DFT results

crystal & space group & theory & result & experiment \\
\hline
monoclinic AgBi$_2$S$_3$F & P2$_1$/m & r2SCAN shifted to the HSE06 gap + spin-orbit coupling & zero-frequency electronic refractive index 3.31; high-frequency dielectric constant 10.9; refractive index n (λ = 589 nm) 4.32; zero-frequency electronic birefringence Δn(0) 0.573; birefringence (λ = 589 nm) 1.404; energy at which direct absorption first reaches 1 per micrometre 1.68 eV & - \\
orthorhombic PrY$_3$V$_4$O$_{16}$ & C222 & r2SCAN shifted to the HSE06 gap & zero-frequency electronic refractive index 2.02; high-frequency dielectric constant 4.07; refractive index n (λ = 589 nm) 2.07; zero-frequency electronic birefringence Δn(0) 0.166; birefringence (λ = 589 nm) 0.180; Abbe no. 28 & - \\
orthorhombic BaLaAuSeS$_2$ & Cmcm & r2SCAN+rVV10 shifted to the HSE06 gap & zero-frequency electronic refractive index 2.56; high-frequency dielectric constant 6.56; refractive index n (λ = 589 nm) 2.77; zero-frequency electronic birefringence Δn(0) 0.072; birefringence (λ = 589 nm) 0.107; energy at which direct absorption first reaches 1 per micrometre 2.60 eV & - \\
monoclinic Li$_2$In$_2$SiSe$_6$ & Cc & r2SCAN+rVV10 shifted to the HSE06 gap & zero-frequency electronic refractive index 2.41; high-frequency dielectric constant 5.82; refractive index n (λ = 589 nm) 2.57; zero-frequency electronic birefringence Δn(0) 0.059; birefringence (λ = 589 nm) 0.079; energy at which direct absorption first reaches 1 per micrometre 2.72 eV & - \\
trirutile-type magnesium tantalate & - & r2SCAN shifted to the HSE06 gap & zero-frequency electronic refractive index 2.10; high-frequency dielectric constant 4.40; refractive index n (λ = 589 nm) 2.15; zero-frequency electronic birefringence Δn(0) 0.088; birefringence (λ = 589 nm) 0.091; Abbe no. 29 & refractive index = 2.18 (along c, direct focusing in a polarizing microscope) \\
CaBeB2O5 & P21/c & r2SCAN shifted to the HSE06 gap & zero-frequency electronic refractive index 1.68; high-frequency dielectric constant 2.82; refractive index n (λ = 589 nm) 1.69; zero-frequency electronic birefringence Δn(0) 0.020; birefringence (λ = 589 nm) 0.020; Abbe no. 79 & - \\
NaNpBr5 & C2/c & r2SCAN+rVV10 shifted to the HSE06 gap & zero-frequency electronic refractive index 1.88; high-frequency dielectric constant 3.54; refractive index n (λ = 589 nm) 1.95; zero-frequency electronic birefringence Δn(0) 0.101; birefringence (λ = 589 nm) 0.125; Abbe no. 16 & - \\
monoclinic Cs$_2$ThO$_3$ (cesium thorate) & C2/m & r2SCAN shifted to the HSE06 gap & zero-frequency electronic refractive index 1.87; high-frequency dielectric constant 3.51; refractive index n (λ = 589 nm) 1.91; zero-frequency electronic birefringence Δn(0) 0.031; birefringence (λ = 589 nm) 0.031; Abbe no. 39 & - \\
Ruddlesden-Popper SrSm$_2$Al$_2$O$_7$ & - & r2SCAN shifted to the HSE06 gap & zero-frequency electronic refractive index 1.93; high-frequency dielectric constant 3.73; refractive index n (λ = 589 nm) 1.96; zero-frequency electronic birefringence Δn(0) 0.030; birefringence (λ = 589 nm) 0.030; Abbe no. 52 & - \\
monoclinic RbCaGeBr$_5$ & C2/c & r2SCAN+rVV10 shifted to the HSE06 gap & zero-frequency electronic refractive index 1.88; high-frequency dielectric constant 3.52; refractive index n (λ = 589 nm) 1.94; zero-frequency electronic birefringence Δn(0) 0.079; birefringence (λ = 589 nm) 0.095; Abbe no. 18 & - \\
trigonal SrCaNiF$_6$ & P-31c & r2SCAN+U shifted to the HSE06 gap & zero-frequency electronic refractive index 1.45; high-frequency dielectric constant 2.09; refractive index n (λ = 589 nm) 1.45; zero-frequency electronic birefringence Δn(0) 0.015; birefringence (λ = 589 nm) 0.016; Abbe no. 87 & - \\
monoclinic BiGaSe$_3$ & P2$_1$/m & r2SCAN shifted to the HSE06 gap + spin-orbit coupling & zero-frequency electronic refractive index 3.12; high-frequency dielectric constant 9.76; refractive index n (λ = 589 nm) 3.43; zero-frequency electronic birefringence Δn(0) 0.567; birefringence (λ = 589 nm) 0.688; energy at which direct absorption first reaches 1 per micrometre 1.40 eV & - \\
monoclinic Na$_2$ErScTe$_4$ & P2/m & r2SCAN+rVV10 shifted to the HSE06 gap & zero-frequency electronic refractive index 2.70; high-frequency dielectric constant 7.30; refractive index n (λ = 589 nm) 3.18; zero-frequency electronic birefringence Δn(0) 0.229; birefringence (λ = 589 nm) 0.545; energy at which direct absorption first reaches 1 per micrometre 2.24 eV & - \\
monoclinic SrBiCuTe$_3$ & P2$_1$/m & r2SCAN shifted to the HSE06 gap + spin-orbit coupling & zero-frequency electronic refractive index 3.64; high-frequency dielectric constant 13.2; refractive index n (λ = 589 nm) 4.34; zero-frequency electronic birefringence Δn(0) 0.295; birefringence (λ = 589 nm) 0.469; energy at which direct absorption first reaches 1 per micrometre 0.82 eV & - \\
PuP2S6 & P42/m & r2SCAN+rVV10 shifted to the HSE06 gap & zero-frequency electronic refractive index 2.57; high-frequency dielectric constant 6.61; refractive index n (λ = 589 nm) 2.33; zero-frequency electronic birefringence Δn(0) 0.296; birefringence (λ = 589 nm) 0.800; energy at which direct absorption first reaches 1 per micrometre 1.40 eV & - \\
trigonal KIrBeH$_6$ & P312 & r2SCAN shifted to the HSE06 gap + spin-orbit coupling & zero-frequency electronic refractive index 1.94; high-frequency dielectric constant 3.77; refractive index n (λ = 589 nm) 1.99; zero-frequency electronic birefringence Δn(0) 0.169; birefringence (λ = 589 nm) 0.194; Abbe no. 27 & - \\
orthorhombic MnFeF$_4$ & Pnc2 & r2SCAN+U shifted to the HSE06 gap & zero-frequency electronic refractive index 1.53; high-frequency dielectric constant 2.34; refractive index n (λ = 589 nm) 1.54; zero-frequency electronic birefringence Δn(0) 0.014; birefringence (λ = 589 nm) 0.014; Abbe no. 58 & - \\
monoclinic WSi$_2$O$_6$ & C2/c & r2SCAN+U shifted to the HSE06 gap & zero-frequency electronic refractive index 1.83; high-frequency dielectric constant 3.34; refractive index n (λ = 589 nm) 1.92; zero-frequency electronic birefringence Δn(0) 0.024; birefringence (λ = 589 nm) 0.074; energy at which direct absorption first reaches 1 per micrometre 1.85 eV & - \\
hexagonal K$_3$LaGe$_2$O$_7$ & P6$_3$/mmc & r2SCAN shifted to the HSE06 gap & zero-frequency electronic refractive index 1.63; high-frequency dielectric constant 2.67; refractive index n (λ = 589 nm) 1.65; zero-frequency electronic birefringence Δn(0) 0.004; birefringence (λ = 589 nm) 0.004; Abbe no. 45 & - \\
rhombohedral Pb$_3$Bi$_2$Se$_2$S$_4$ & R-3m & r2SCAN+rVV10 shifted to the HSE06 gap & zero-frequency electronic refractive index 3.78; high-frequency dielectric constant 14.3; refractive index n (λ = 589 nm) 4.83; zero-frequency electronic birefringence Δn(0) 0.097; birefringence (λ = 589 nm) 0.436; energy at which direct absorption first reaches 1 per micrometre 1.38 eV & - \\
cubic Na$_3$VSe$_4$ & P-43m & r2SCAN+rVV10 shifted to the HSE06 gap & zero-frequency electronic refractive index 1.85; high-frequency dielectric constant 3.43; refractive index n (λ = 589 nm) 2.05; energy at which direct absorption first reaches 1 per micrometre 2.78 eV; calculated offset of the absorption onset above the band gap 0.19 eV; energy at which direct absorption first reaches 10 per micrometre 2.81 eV & - \\
monoclinic Ca$_2$CoF$_6$ & P2$_1$/c & r2SCAN+U shifted to the HSE06 gap & zero-frequency electronic refractive index 1.47; high-frequency dielectric constant 2.16; refractive index n (λ = 589 nm) 1.48; zero-frequency electronic birefringence Δn(0) 0.018; birefringence (λ = 589 nm) 0.018; Abbe no. 87 & - \\
C3H2AgN3O2 & #14 & r2SCAN+rVV10 shifted to the HSE06 gap & zero-frequency electronic refractive index 1.93; high-frequency dielectric constant 3.74; refractive index n (λ = 589 nm) 2.04; zero-frequency electronic birefringence Δn(0) 0.483; birefringence (λ = 589 nm) 0.550; energy at which direct absorption first reaches 1 per micrometre 2.87 eV & - \\
monoclinic Ac$_2$Mn$_2$S$_5$ & C2/m & r2SCAN shifted to the HSE06 gap & zero-frequency electronic refractive index 2.50; high-frequency dielectric constant 6.26; refractive index n (λ = 589 nm) 2.69; zero-frequency electronic birefringence Δn(0) 0.088; birefringence (λ = 589 nm) 0.151; energy at which direct absorption first reaches 1 per micrometre 2.46 eV & - \\